Computed values

orthorhombic LiBC5 (010) in Amm2, No. 38, film thickness 7.6 Å | GGA-PBE | ⟨d_NN⟩: 1.499 Å | separation of the film's two opposite outermost atomic planes: 6.448 Å | minimum distance between any two atoms: 1.252 Å
orthorhombic InGaAl2N4 in P222_1, No. 17, neutral gallium on the aluminum site (site 2 of 2), 32-atom host supercell, chemical potentials taken from the elemental phases | GGA-PBE | E_form: 1.87 eV
cubic SrTiO3, neutral titanium on the strontium site, 40 atoms per supercell | GGA-PBE | highest spin moment of any atom: 1.307 μB
rhombohedral ordered Ge0.875Si0.125 in R3, No. 146, neutral silicon-site vacancy, Ge-rich limit, 32-atom supercell | GGA-PBEsol | E_form: 1.76 eV
tetragonal BaFe2PAs in I4mm, No. 107, potassium on the barium site, 1 out of 5 | GGA-PBEsol | substitution energy E_sub: 1.47 eV
trigonal Li3Al2GaO6 (10-10) in P31m, No. 157, film thickness 4.6 Å | r²SCAN (remark: doubtful: it includes the strain energy of another functional's geometry) | E_surf: 1.32 J m⁻²
Si2GeO6 in C222 | HSE | calculated electronic band gap: 6.40 eV
orthorhombic FeNiB2 (010) in Pmn2_1, No. 31, film thickness 15.3 Å | revPBE (remark: doubtful) | density of states within about 0.2 eV of the Fermi energy: 0.515 states/eV per atom
orthorhombic TiTaNbC3 in Imm2, No. 44, neutral niobium on the titanium site, 30 atoms per supercell | GGA-PBE | density of states within about 0.4 eV of the Fermi energy: 0.312 states/eV per atom
Sc2TaNbO8 in Immm | r²SCAN | calculated minimum direct energy gap: 2.743 eV
omega-Ti (11-20), film thickness 4.5 Å | PW91 | vacuum work function: 3.44 eV; vs experimental value: Ti (P63/mmc): work function = 4.3 eV (approximate value)
monoclinic Zr2N2S in C2/m, No. 12, arsenic on the sulfur site, +2.4% biaxial strain in the (11-20) plane, 1/7 doping | PET-MAD-S 1.6 (machine-learned potential) | substitution energy E_sub: 2.60 eV
orthorhombic PtSi (010) in Pnma, No. 62, film thickness 3.6 Å | GGA-PBEsol | vacuum work function: 5.06 eV; vs experimental value: PtSi (Pnma): work function = 4.97 eV
monoclinic ordered MnSe0.5Te0.5 in Cm, No. 8, neutral selenium-site vacancy, 32 atoms per supercell | GGA-PBE | mean outward displacement of first-shell atoms from the defect site: -0.428 Å | maximum displacement of a host atom from its unrelaxed position: 0.563 Å
zinc-blende GaP (110), film thickness 5.8 Å | PBE0@PBE | electron affinity χ: 4.40 eV; vs experimental value: electron affinity = 3.45 eV (single crystal, (110) face, cleaved surface, approximate preliminary value, photoemission)
rock-salt KCl | PBE+D3(BJ)-ATM | V/N: 30.9 Å³/atom; vs experimental value: volume = 31.08 Å³/atom (298 K, diffraction)